DFT results

With PBEsol, we obtain for orthorhombic SnPtO4 (Cmmm, orthorhombic) an atomic volume of 11.5 Å3/atom.
Calculations on tetragonal CuGaI4 (I-4, tetragonal) (at 0.5 GPa) with PBEsol+D3(BJ) yield an atomic volume of 31.4 Å3/atom. In experiments on CuGaI4 (I-4) at ambient pressure, the volume is 35.91 Å³/atom (diffraction).
With PBEsol, we obtain for tetragonal AlRh2Si (P4/mmm, tetragonal) an atomic volume of 13.0 Å3/atom.
Calculations on triclinic ScSe2 (P-1, triclinic) with MS-B86bl yield an atomic volume of 25.5 Å3/atom.
Calculations on alpha-B with BEEF-vdW yield an atomic volume of 7.2 Å3/atom. As measured, it has a volume of 7.32 Å³/atom (diffraction).
With r2SCAN, we obtain for trigonal Nb5MoCN5 (P3m1, trigonal) an atomic volume of 10.8 Å3/atom.
Calculations on orthorhombic ScVO4 (Cmcm, orthorhombic) with MS0 yield an atomic volume of 13.3 Å3/atom. Experiment gives ScVO4 (I41/amd) a volume of 11.72 Å³/atom (diffraction).
With GFN1-xTB (tight binding), we obtain for pilsenite (Bi4Te3) (R-3m, rhombohedral) an atomic volume of 31.4 Å3/atom. Measurements on Bi4Te3 (R-3m) find a volume of 34.22 Å³/atom (diffraction).
With r2SCAN, we obtain for cubic Mg2AuCu (Fm-3m, cubic) an atomic volume of 16.3 Å3/atom.
With LDA, we obtain for MgSO4 (Cmcm) an atomic volume of 10.6 Å3/atom. Experimentally, it has a volume of 11.03 Å³/atom (300 K, diffraction).
Calculations on rhombohedral CrCl3 (R-3c, rhombohedral) with r2SCAN yield an atomic volume of 20.6 Å3/atom. When CrCl3 (P3212) is measured, the volume is 22.60 Å³/atom (diffraction).
With r2SCAN, we obtain for TiSi2-type TiGe2 (-0.5% uniaxial strain along [001]) an atomic volume of 15.8 Å3/atom. Measurements on unstrained TiGe2 (Fddd) find a volume of 15.97 Å³/atom (diffraction).
Calculations on cubic ordered Cd0.75Zn0.25S (P-43m, cubic) (at 6 GPa) with WC yield an atomic volume of 21.5 Å3/atom.
With PBEsol, we obtain for WTaNbMo3 (Cmm2) an atomic volume of 16.0 Å3/atom.
With r2SCAN, we obtain for orthorhombic ordered Ba0.5Sr0.5NiRuGe2 (C222, orthorhombic) an atomic volume of 19.8 Å3/atom.
Calculations on cubic WSe3 (Pm-3m, cubic) (+2.4% biaxial strain in the (001) plane) with r2SCAN yield an atomic volume of 30.8 Å3/atom.
Calculations on tetragonal Pt4Sn (I4/m, tetragonal) with HSE06 yield an atomic volume of 16.0 Å3/atom.
With r2SCAN, we obtain for inverse Heusler Mn2FeAl (remark: doubtful) an atomic volume of 13.3 Å3/atom.
Calculations on tetragonal Zr2MoIn (P4/mmm, tetragonal) with HSE06 yield an atomic volume of 20.4 Å3/atom.
With HSE06, we obtain for ScAuO2 (P63/mmc) an atomic volume of 13.8 Å3/atom.
With PBEsol, we obtain for tetragonal Al2S2Se (I41md, tetragonal) an atomic volume of 24.0 Å3/atom.
Calculations on CaZrCu2 (P4/mmm) with SevenNet-l3i5 (machine-learned potential) yield an atomic volume of 19.7 Å3/atom.
With HSE06, we obtain for rhombohedral Zr3O (R-3c, rhombohedral) an atomic volume of 17.8 Å3/atom. Experiment gives it a volume of 17.83 Å³/atom (diffraction).
With LDA, we obtain for hexagonal Zr3Ir2AgAl3 (P-62m, hexagonal) an atomic volume of 17.1 Å3/atom.
Calculations on cubic perovskite BaMoO3 (Pm-3m, cubic) with SG4 yield an atomic volume of 12.9 Å3/atom.
Calculations on NbS2 (P63/mmc) with LDA yield an atomic volume of 17.5 Å3/atom.
Calculations on monoclinic ordered La2S2Te0.5Se0.5 (C2/m, monoclinic) with r2SCAN yield an atomic volume of 34.8 Å3/atom.
With PET-OMat-S (machine-learned potential), we obtain for RhAg4 (I4/m) (+1.2% uniaxial strain along [001]) an atomic volume of 17.0 Å3/atom.
Calculations on tetragonal BaCu2AlS4 (I-42m, tetragonal) with PBEsol yield an atomic volume of 20.2 Å3/atom.
With LDA, we obtain for CsPbAlCl6 (P312) an atomic volume of 31.6 Å3/atom.
With rev-vdW-DF2, we obtain for Ba2CuPdSn6 (Amm2) an atomic volume of 28.3 Å3/atom.
Calculations on orthorhombic Li2GeSe3 (Imm2, orthorhombic) with LDA yield an atomic volume of 22.3 Å3/atom.